crystal	space group	case	method	cell volume per atom [Å³ per atom]	measured
rhombohedral NaNCO	No. 160	external pressure of 7.5 GPa	r²SCAN	12	NaNCO (R3m) at ambient pressure: volume = 13.93 Å³/atom (diffraction)
cubic ordered Na₁.₅Li₀.₅Te	No. 224	-	PET-OMAD-S (machine-learned potential)	30	-
WMoC	I-4m2	-	SevenNet-l3i5 (machine-learned potential)	13	-
trigonal Al₂NP	No. 156	-	PET-OMAD-S (machine-learned potential)	15	-
rhombohedral KYO₂	No. 166	-	TPSS	16	-
hexagonal LaAuGe	No. 186	-	SevenNet-0 (machine-learned potential)	24	volume = 23.45 Å³/atom (diffraction)
cubic mercury telluride	No. 216	-	GGA-PBEsol	35	volume = 33.70 Å³/atom (diffraction)
Mg3ZnTe4	P-43m	-	PET-OMAD-S (machine-learned potential)	32	-
wurtzite magnesium selenide	No. 186	under biaxial strain of -1% in the (0001) plane	GGA-PBEsol	26	-
zincblende indium phosphide	No. 216	-1.2% [111] uniaxial strain	Vashishta (force field)	25	unstrained InP (F-43m): volume = 25.03 Å³/atom (diffraction)
zincblende gallium arsenide	No. 216	external pressure of 2 GPa	GGA-PBEsol	22	GaAs (F-43m) at ambient pressure: volume = 22.59 Å³/atom (diffraction)
AlB2N2P	I-4m2	+2.4% biaxial strain in the (001) plane	GGA-PBEsol	10	-
cubic ReO3	Pm-3m	-2.25% uniaxial strain along [110]	PET-OMAD-S (machine-learned potential)	13	unstrained ReO3 (Pm-3m): volume = 13.02 Å³/atom (diffraction)
WC-type tantalum nitride	-	+3% [0001] uniaxial strain	PET-MAD-S 1.6 (machine-learned potential)	11	unstrained TaN (P-6m2): volume = 10.78 Å³/atom (diffraction)
delafossite cuprous aluminate	No. 166	external pressure of 4 GPa	rigid-ion Morse (force field)	10	CuAlO2 (R-3m) at ambient pressure: volume = 10.04 Å³/atom (diffraction)
tetragonal silicon disulfide	No. 122	under biaxial strain of -3% in the (001) plane	PET-OMat-S (machine-learned potential)	23	unstrained SiS2 (I-42d): volume = 21.34 Å³/atom (diffraction)
cubic AgCu₂Ge	No. 225	-	r²SCAN	14	-
InPS4	I-4	-	PET-MAD-S 1.6 (machine-learned potential)	25	volume = 23.87 Å³/atom (diffraction)
zincblende aluminum antimonide	-	-1.5% [110] uniaxial strain	GGA-PBEsol	29	unstrained AlSb (F-43m): volume = 28.86 Å³/atom (diffraction)
AlB2-type TaB2	P6/mmm	-	r²SCAN	9	volume = 8.93 Å³/atom (diffraction)
infinite-layer CaCuO₂	-	-	PET-OMat-S (machine-learned potential)	12	-
fluorite-type mercuric fluoride	-	-	LDA	14	volume = 14.17 Å³/atom (diffraction)
tetragonal TiRuAgGa	No. 119	-	GGA-PBE	15	-
AlB2-type TiB2	P6/mmm	-1.5% biaxial strain in the (0001) plane	PET-MAD-S 1.6 (machine-learned potential)	8	unstrained TiB2 (P6/mmm): volume = 8.59 Å³/atom (diffraction)
luzonite AlGa3As4	P-43m	-	GGA-PBEsol	23	-
rocksalt barium telluride	No. 225	external pressure of 3 GPa	PET-OMAD-S (machine-learned potential)	39	BaTe (Fm-3m) at ambient pressure: volume = 42.62 Å³/atom (diffraction)
zincblende zinc selenide	No. 216	under biaxial strain of +2% in the (111) plane	LAK	24	unstrained ZnSe (F-43m): volume = 22.55 Å³/atom (diffraction)
CaCl2	Fm-3m	-	rSCAN	25	CaCl2 (Pnnm): volume = 28.09 Å³/atom (diffraction)
tetragonal RuAl₂	No. 139	-	MACE-MPA-0 (machine-learned potential)	14	-
hexagonal close-packed technetium	-	-	PW91	15	volume = 14.30 Å³/atom (diffraction)
CrB-type niobium monoboride	No. 63	-	PET-OMAD-S (machine-learned potential)	11	volume = 11.39 Å³/atom (diffraction)
rocksalt barium selenide	No. 225	external pressure of 4 GPa	TPSS	34	BaSe (Fm-3m) at ambient pressure: volume = 35.94 Å³/atom (diffraction)